K2S2O5 (P21/m): theory against experiment

Formation energy. Calculations give -1.605 eV/atom with HSE06, -1.731 eV/atom with r²SCAN+rVV10, -1.657 eV/atom with PBEsol, -1.694 eV/atom with r2SCAN, -1.607 eV/atom with SevenNet-l3i5 (machine-learned potential) and -1.738 eV/atom with MACE-MPA-0 (machine-learned potential). In the lab it is -1517.5 kJ/mol, or -1.7475 eV/atom (formation enthalpy, K0_1 type, 298 K).

Density. Calculations give 2.315 g/cm³ with PBEsol, 2.43 g/cm³ with r²SCAN+rVV10, 2.34 g/cm³ with r2SCAN and 2.248 g/cm³ with HSE06. Measurements give 2.34 g/cm³ (K0_1 type).

Volume. Calculations give 16.98 Å³/atom with PET-MAD-S 1.6+D3(BJ) (machine-learned potential), 18.69 Å³/atom with SevenNet-l3i5 (machine-learned potential), 17.72 Å³/atom with PBEsol, 17.55 Å³/atom with r2SCAN, 19.05 Å³/atom with MACE-MPA-0 (machine-learned potential), 18.25 Å³/atom with HSE06, 17.62 Å³/atom with SOGGA and 16.91 Å³/atom with r²SCAN+rVV10. Experiment gives 17.50 Å³/atom (diffraction).